Computed values

- La<sub>4</sub>AgGeN (#63): DFT (r2SCAN) volume per atom 27.9 A^3/atom
- C<sub>19</sub>H<sub>13</sub>BrO<sub>3</sub>S (#2): r2SCAN+rVV10 volume per atom 10.2 A^3/atom
- Nb<sub>6</sub>AlTe (#200): DFT (r2SCAN) volume per atom 17.9 A^3/atom
- Sr<sub>2</sub>CuF<sub>8</sub> (#2): DFT (r2SCAN) volume per atom 13.7 A^3/atom
- Ti2FeAl2 (I41/amd): DFT (r2SCAN) volume per atom 15.7 A^3/atom
- CsCdAsO<sub>4</sub> (#148): DFT (r2SCAN) volume per atom 18.8 A^3/atom
- HfBe<sub>2</sub> (#191): DFT (r2SCAN) volume per atom 13.1 A^3/atom
- HfAgIn2 (P4/mmm): DFT (r2SCAN) volume per atom 20.6 A^3/atom
- rutile-type ZrO<sub>2</sub>: DFT (r2SCAN) volume per atom 12.9 A^3/atom; vs experimental value: ZrO2 (P21/c): volume 11.88 Å³/atom (diffraction)
- YbAlPO (#26): DFT (r2SCAN) volume per atom 18.6 A^3/atom
- Ti<sub>3</sub>IrTe<sub>6</sub> (#148): DFT (r2SCAN) volume per atom 24.5 A^3/atom
- Nb<sub>2</sub>PdAl<sub>3</sub> (#194): DFT (r2SCAN) volume per atom 15.6 A^3/atom